Computed values

Calculations on rhombohedral BFO with HSE06, on the structure from r2SCAN+U+rVV10, of the electrons alone, at long wavelengths yield a birefringence Δn of 0.127 and a n of 2.536. Measurements on it find a size of the birefringence of 0.34 (at 550 nm, optically negative, 297 K, retardation measured on an oblique cut). Measurements on BiFeO3 (R3c) find a refractive index of 2.91 (at 1550 nm, 298 K, polycrystalline film, graded-index model, spectroscopic ellipsometry).

With r2SCAN, we obtain for ZnAs2 (P21/c) a magnetic moment of 0.00 μB/atom.

With phonons at Γ and the response to a field (r2SCAN), we obtain for Zn2SbI (I-42d) a static relative permittivity supplied to AMSET of 13.5 and an effective polar-optical-phonon (POP) energy of 13 meV.

With r2SCAN, we obtain for orthorhombic zinc germanium nitride (Pna21, orthorhombic) a κL along a at 300 K (BTE, r2SCAN) of 61.88 W/mK, a b-axis lattice thermal conductivity at 300 K from the Boltzmann transport equation with r2SCAN of 63.81 W/mK, a lattice thermal conductivity along the c axis at 300 K (BTE, r2SCAN) of 66.16 W/mK, a Λ at κ_cum/κL = 0.5 (r2SCAN phonon BTE, 300 K) of 466.9 nm, a lattice contribution to the thermal conductivity at 300 K (directional average, single isotope per element, r2SCAN + BTE) of 69.02 W/mK and a relative weight of four-phonon processes in the scattering of heat-conducting phonons at 300 K (r2SCAN Boltzmann transport) of 4.0 %.

Calculations on Ba12Pd5Cu (C2/m, monoclinic) with r2SCAN+rVV10 yield a magnetic moment of 0.00 μB/atom.

With HSE06, we obtain for Rb4HfO4 (P-1) a computed band-gap energy of 4.09 eV.

With r2SCAN+rVV10, we obtain for BiSc2O2 (I4/mmm) a calculated density of 6.50 g/cm^3, an E_hull (compound itself excluded from the hull) of 14 meV/atom, a cohesive energy of 6.16 eV per atom and an electronic DOS g(EF) of 0.11 per eV per atom.

With r2SCAN+U, we obtain for the (111) surface of Ca2MnSnO6 (P21/c, monoclinic) an ionization potential (IP) of 6.45 eV.